LaAgO3 (Ama2, No. 40) by HSE06 -> lowest zone-center optical phonon frequency (negative if imaginary) 102.7 cm^-1
MgPb3SnS5 (R3m, No. 160) by TASK -> theoretical electronic band gap 0.95 eV
MgNi2P2 (I4/mmm, No. 139) by r²SCAN -> theoretical density 5.163 g/cm^3, mean NN distance 2.345 Å, lattice parameter a 3.813 Å, cell length c 9.011 Å, average distance from the Mg site to its 16 nearest neighbors 2.929 Å
YPdP (P63/mmc, No. 194), +2% (0001) biaxial strain by r²SCAN -> atomic volume 19.2 Å³ per atom
RbKSb2S4 (C2, No. 5) by r²SCAN -> lattice parameter a 8.992 Å, b-axis length 9.520 Å, cell length c 6.902 Å, theoretical density 3.264 g/cm^3, mean NN distance 2.653 Å, lattice parameter β (conventional cell) 121.3 degrees
B4AsP3 (P-43m) by r²SCAN -> electron effective mass m* 0.31 m₀
MgPb2S2Se (I4/mmm, No. 139) by PBEsol -> bulk elastic modulus 56 GPa
YCuSn (P63mc, No. 186) by SevenNet-l3i5 (machine-learned potential) -> formation energy per atom -0.62 eV atom⁻¹
B2NP (Pmn21, No. 31) by PBEsol -> bulk elastic modulus 228 GPa
GaPSSe3 (P1, No. 1) by AM05 -> lowest zone-center optical phonon frequency (negative if imaginary) 53.82 cm^-1
Cu2Si (Fm-3m, No. 225) by PET-OMat-S (machine-learned potential) -> lowest zone-center optical phonon frequency (negative if imaginary) 160.0 cm^-1
YHBr2 (P63/mmc, No. 194) by HSE06+D3(BJ) (remark: without LO-TO splitting) -> highest phonon wavenumber at q = 0 (without LO–TO splitting) 1176 cm^-1
NaBVO4 (I-4) by MACE-MPA-0 (machine-learned potential) -> modulus of rigidity (Hill average) 19.99 GPa, Hill-averaged Young's modulus 53.36 GPa, c11 96.84 GPa, c12 26.37 GPa, c13 39.95 GPa, c33 79.28 GPa
In4GaAsSb4 (Imm2, No. 44), 6 GPa by BEEF-vdW -> atomic volume 30.6 Å³ per atom
V2Cu3Ir3 (P-6m2, No. 187) by r2SCAN+SOC -> formation energy per atom -0.25 eV atom⁻¹
Mg3Si2 (P4/mbm, No. 127) by r²SCAN -> phonon-limited basal-plane resistivity at 300 K 16.49 micro-ohm cm, c-axis electron-phonon resistivity at 300 K 7.000 micro-ohm cm, λep 0.328, electronic mean free path at T = 300 K 14.58 nm
BaIn2AgZn (I4mm, No. 107) by r²SCAN -> lowest zone-center optical phonon frequency (negative if imaginary) 71.15 cm^-1
ScRuGa (P-62m, No. 189) by WC -> density of electronic states g(E) within roughly 0.2 eV on either side of the Fermi level 0.571 states/eV per atom
rutile GeO2, uniaxially strained by +2% along [001] by PBEsol -> theoretical smallest direct gap 1.367 eV [experiment: unstrained GeO2 (rutile, P42/mnm): band gap = 4.68 eV (10 K, optical absorption)]
Pd5Pt (P4/mmm, No. 123) by WC -> lowest zone-center optical phonon frequency (negative if imaginary) 66.15 cm^-1
PtTa2S4Se2 (C2/m, No. 12) by r2SCAN+D3(BJ) -> theoretical electronic band gap 0.00 eV
CrRh2Sn (I4/mmm, No. 139), uniaxially strained by -1% along [110] by r²SCAN -> density of electronic states g(E) within roughly 0.4 eV on either side of the Fermi level 0.490 states/eV per atom, frequency of the highest optical mode at Γ in the computed cell 250.7 cm^-1, maximum atom-resolved spin moment 3.198 Bohr magnetons, ΔE vs. the undeformed cell 0.989 meV atom⁻¹, applied uniaxial stress (σ > 0 for tension) -2.398 GPa
Hg2SeTe (Pmn21), on the lattice of Cd2SeTe by TPSS -> theoretical electronic band gap 0.00 eV
CdBe6S7 (R3m, No. 160) by r²SCAN (remark: without LO-TO splitting) -> highest phonon wavenumber at q = 0 (without LO–TO splitting) 664 cm^-1
Al2NP (P3m1, No. 156), 7.5 GPa by r2SCAN+D3(BJ) -> atomic volume 14.1 Å³ per atom
Li2Hg2PSb (R3m, No. 160) by LDA (remark: without LO-TO splitting) -> highest phonon wavenumber at q = 0 (without LO–TO splitting) 327 cm^-1
MnFe2Al3 (Cmmm, No. 65) by MS1 (remark: doubtful: it includes the strain energy of another functional's geometry) -> formation energy per atom -0.33 eV atom⁻¹
KAsO3 (R-3, No. 148) by PET-OMat-S (machine-learned potential) -> c44 29.72 GPa, Poisson's ratio (Voigt–Reuss–Hill average) 0.249, longitudinal sound velocity vl (polycrystalline) 5.757 km s⁻¹, aggregate shear-wave velocity VS 3.330 km s⁻¹, Debye temperature ΘD from the average sound velocity 458.2 K
SnZrI6 (R-3) by HSE06 -> theoretical smallest direct gap 1.970 eV
MnNiPdS6 (P312, No. 149) by rVV10 (remark: not the ground state; doubtful: it relaxed to a cell whose proportions differ from the given one's by over 8%; without LO-TO splitting) -> highest phonon wavenumber at q = 0 (without LO–TO splitting) 317 cm^-1
TiSi3C4 (Amm2) by HSE06 -> theoretical smallest direct gap 2.576 eV
cubic perovskite BaFeO3, 1.5 GPa by r2SCAN+SOC -> magnetic moment 0.80 Bohr magnetons per atom [experiment: BaFeO3 (cubic perovskite, Pm-3m) at ambient pressure: saturation moment per atom = 0.7 μB (powder, in a saturating field, magnetisation)]